Computed values

crystal  symmetry  system  functional  volume [Å³ per atom]  experiment
ordered Zn₀.₂₅Hg₀.₇₅Te  Amm2  -  PET-OMat-S (machine-learned potential)  35.0  -
HfZr₂S₂Se₄  P3m1  +0.75% biaxial strain in the (0001) plane  HSE06+D3(BJ)  23.2  -
CdBePH  P3m1  -  DFT (LDA)  12.4  -
Sn₄Ge₂Si₃C₃  Cm  -  DFT (PBEsol)  19.4  -
Z phase (NbCrN)  -  -1% uniaxial strain along [001]  DFT (PBEsol)  10.8  unstrained NbCrN (P4/nmm): volume = 11.36 Å³/atom (diffraction)
TaRu3Co2  P-6m2  -  rMS-RPBEl  13.4  -
La₂Al₂S  C2/m  -  HISS  25.5  -
BaCd₂Sb  P4mm  -  SCAN+rVV10  32.0  -
YLaAl₄  F-43m  -  hybrid DFT (HSE06)  21.5  -
Sb₂S₂Te  C2/m  -  PET-OMAD-S+D3(BJ) (machine-learned potential)  24.6  -
Sc₂Ge₂Se₇  C2/m  -  DFT (PBEsol)  26.4  -
Ag₈Al  I4/mmm  -3% biaxial strain in the (110) plane  r2SCAN+SOC  16.7  -
CaZrCu₂  P4/mmm  -  optB88-vdW  19.8  -
Ti₄AlAg₃  I4/mmm  -  DFT (PBEsol)  16.2  -
C₂MgN₂S₂  P2₁/c  -  MACE-MPA-0+D3(BJ) (machine-learned potential)  16.8  -
Al₂HfZn₃  P4/mmm  -  DFT (r2SCAN)  15.9  -